Crystal & Space group & measured & Functional & Result \\
\hline
NH3 & P213 & NH3 (P213): refractive index 1.438 (film, at 670 nm, 95 K, two-angle laser interferometry) & r2SCAN+rVV10 shifted to the HSE06 gap & static refractive index n(0) 1.50; electronic dielectric constant 2.25; RI at 589 nm 1.51; Abbe's number 62; direct absorption onset at α = 1 μm⁻¹ 6.61 eV; theoretical optical absorption onset relative to E$_g$ 0.36 eV \\
Sr$_3$VSi$_2$O$_8$ & #164 & - & r2SCAN+U shifted to the HSE06 gap & static refractive index n(0) 1.79; electronic dielectric constant 3.19; RI at 589 nm 1.81; static electronic birefringence 0.028; birefringence value (Δn) at λ = 589 nm 0.029; Abbe's number 49 \\
Gd$_2$SiO$_4$(CO$_3$) & #2 & - & r2SCAN shifted to the HSE06 gap & static refractive index n(0) 1.77; electronic dielectric constant 3.13; RI at 589 nm 1.78; static electronic birefringence 0.076; birefringence value (Δn) at λ = 589 nm 0.079; Abbe's number 72 \\
HgCd$_2$O$_2$Cl$_2$ & #12 & - & r2SCAN shifted to the HSE06 gap & static refractive index n(0) 1.98; electronic dielectric constant 3.94; RI at 589 nm 2.04; static electronic birefringence 0.133; birefringence value (Δn) at λ = 589 nm 0.147; Abbe's number 23 \\
CaCoTeO$_5$ & #15 & - & r2SCAN+U shifted to the HSE06 gap & static refractive index n(0) 1.90; electronic dielectric constant 3.60; RI at 589 nm 1.94; static electronic birefringence 0.055; birefringence value (Δn) at λ = 589 nm 0.061; Abbe's number 25 \\
C20H15AuN2Sn & #15 & - & r2SCAN+rVV10 shifted to the HSE06 gap & static refractive index n(0) 1.80; electronic dielectric constant 3.25; RI at 589 nm 1.85; static electronic birefringence 0.058; birefringence value (Δn) at λ = 589 nm 0.061; Abbe's number 24 \\
ZrGeTeSe$_3$ & #36 & - & r2SCAN+rVV10 shifted to the HSE06 gap & static refractive index n(0) 3.29; electronic dielectric constant 10.8; RI at 589 nm 3.57; static electronic birefringence 0.258; birefringence value (Δn) at λ = 589 nm 0.245; direct absorption onset at α = 1 μm⁻¹ 1.21 eV \\
C$_{12}$H$_{17}$ClN$_3$O$_6$ & #43 & - & r2SCAN+rVV10 shifted to the HSE06 gap & static refractive index n(0) 1.73; electronic dielectric constant 2.99; RI at 589 nm 2.02; static electronic birefringence 0.140; birefringence value (Δn) at λ = 589 nm 0.446; direct absorption onset at α = 1 μm⁻¹ 2.14 eV \\
MgCdGe$_2$As$_4$ & #82 & - & r2SCAN+rVV10 shifted to the HSE06 gap & static refractive index n(0) 3.33; electronic dielectric constant 11.1; RI at 589 nm 4.35; static electronic birefringence 0.044; birefringence value (Δn) at λ = 589 nm 0.293; direct absorption onset at α = 1 μm⁻¹ 1.30 eV \\
La$_2$ZnRuO$_6$ & #11 & - & r2SCAN shifted to the HSE06 gap & static refractive index n(0) 2.47; electronic dielectric constant 6.08; RI at 589 nm 2.25; static electronic birefringence 0.109; birefringence value (Δn) at λ = 589 nm 0.604; direct absorption onset at α = 1 μm⁻¹ 1.87 eV \\
TlGaGeF$_6$ & #5 & - & r2SCAN shifted to the HSE06 gap & static refractive index n(0) 1.60; electronic dielectric constant 2.57; RI at 589 nm 1.63; static electronic birefringence 0.025; birefringence value (Δn) at λ = 589 nm 0.027; Abbe's number 35 \\
BaCrCl$_4$ & #12 & - & r2SCAN+U+rVV10 shifted to the HSE06 gap & static refractive index n(0) 1.71; electronic dielectric constant 2.92; RI at 589 nm 1.73; static electronic birefringence 0.084; birefringence value (Δn) at λ = 589 nm 0.091; Abbe's number 45 \\
TlPF$_6$ & #166 & - & r2SCAN shifted to the HSE06 gap & static refractive index n(0) 1.52; electronic dielectric constant 2.32; RI at 589 nm 1.54; static electronic birefringence 0.001; birefringence value (Δn) at λ = 589 nm 0.002; Abbe's number 57 \\
Na$_3$PdIn$_3$O$_8$ & #166 & - & r2SCAN shifted to the HSE06 gap & static refractive index n(0) 2.00; electronic dielectric constant 3.98; RI at 589 nm 2.06; static electronic birefringence 0.164; birefringence value (Δn) at λ = 589 nm 0.188; Abbe's number 19 \\
Tl$_2$AgNp$_3$S$_8$ & #8 & - & r2SCAN+rVV10 shifted to the HSE06 gap & static refractive index n(0) 3.61; electronic dielectric constant 13.0; RI at 589 nm 2.49; static electronic birefringence 1.094; birefringence value (Δn) at λ = 589 nm 0.341; direct absorption onset at α = 1 μm⁻¹ 0.65 eV \\
SrAl$_2$As$_2$O$_7$ & #155 & - & r2SCAN shifted to the HSE06 gap & static refractive index n(0) 1.72; electronic dielectric constant 2.96; RI at 589 nm 1.75; static electronic birefringence 0.079; birefringence value (Δn) at λ = 589 nm 0.087; Abbe's number 39 \\
AgScSe$_2$ & #160 & - & r2SCAN shifted to the HSE06 gap & static refractive index n(0) 2.78; electronic dielectric constant 7.75; RI at 589 nm 3.18; static electronic birefringence 0.065; birefringence value (Δn) at λ = 589 nm 0.036; direct absorption onset at α = 1 μm⁻¹ 2.57 eV \\
UNbO$_5$ & #17 & - & r2SCAN+U shifted to the HSE06 gap & static refractive index n(0) 2.17; electronic dielectric constant 4.70; RI at 589 nm 2.24; static electronic birefringence 0.140; birefringence value (Δn) at λ = 589 nm 0.144; Abbe's number 23 \\
Bi$_2$(SeO$_3$)$_3$ & #14 & - & r2SCAN shifted to the HSE06 gap & static refractive index n(0) 2.04; electronic dielectric constant 4.18; RI at 589 nm 2.10; static electronic birefringence 0.027; birefringence value (Δn) at λ = 589 nm 0.031; Abbe's number 27 \\
BaVF4 & Cmcm & - & r2SCAN+U shifted to the HSE06 gap & static refractive index n(0) 1.57; electronic dielectric constant 2.47; RI at 589 nm 1.58; static electronic birefringence 0.023; birefringence value (Δn) at λ = 589 nm 0.024; Abbe's number 59 \\
RbCeAlS4 & P21/m & - & r2SCAN+rVV10 shifted to the HSE06 gap & static refractive index n(0) 2.53; electronic dielectric constant 6.40; RI at 589 nm 3.10; static electronic birefringence 0.316; birefringence value (Δn) at λ = 589 nm 0.673; direct absorption onset at α = 1 μm⁻¹ 1.38 eV \\
K$_2$BaCdBr$_6$ & #146 & - & r2SCAN+rVV10 shifted to the HSE06 gap & static refractive index n(0) 1.74; electronic dielectric constant 3.01; RI at 589 nm 1.77; static electronic birefringence 0.012; birefringence value (Δn) at λ = 589 nm 0.012; Abbe's number 29 \\
Na$_6$Fe$_2$(CO$_3$)$_4$(SO$_4$) & #70 & Na6Fe2(CO3)4(SO4) (Fd-3): refractive index 1.55 (at 589 nm, only one index listed) & r2SCAN+U shifted to the HSE06 gap & static refractive index n(0) 1.60; electronic dielectric constant 2.56; RI at 589 nm 1.62; static electronic birefringence 0.006; birefringence value (Δn) at λ = 589 nm 0.007; Abbe's number 50 \\
Ba$_2$PN$_3$ & #63 & - & r2SCAN shifted to the HSE06 gap & static refractive index n(0) 2.27; electronic dielectric constant 5.16; RI at 589 nm 2.39; static electronic birefringence 0.015; birefringence value (Δn) at λ = 589 nm 0.019; direct absorption onset at α = 1 μm⁻¹ 2.88 eV \\